First-principles data

Within PBE, NbSiAs (P4/nmm) is found to have a V/N of 16.3 Å^3/atom. As measured, it has a volume of 16.04 Å³/atom (diffraction).

Within PBE, delta-Ni$_2$Al$_3$ is found to have a V/N of 13.9 Å^3/atom.

Cd2Mg8S8TeSe (Pm) was studied in PBEsol, where its V/N equals 24.3 Å^3/atom.

Within PET-OMat-S+D3(BJ) (machine-learned potential), Bi$_4$AsTe$_3$SeBr (Cm) is found to have a V/N of 31.4 Å^3/atom.